r2SCAN+rVV10 gives TeCl4 (#33) a volume of 29.3 Å³ per atom. When TeCl4 (C2/c) is measured, the volume is 29.59 Å³/atom (173 K, diffraction).

r2SCAN+rVV10 predicts that GeH3AsO6 (#173) has a computed least direct gap of 4.39 eV.

r²SCAN gives Ca3Ni6RuB2 (#166) a formation energy of -0.26 eV per atom.

r²SCAN predicts that NbIr3 (#221) has a formation energy of -0.68 eV per atom.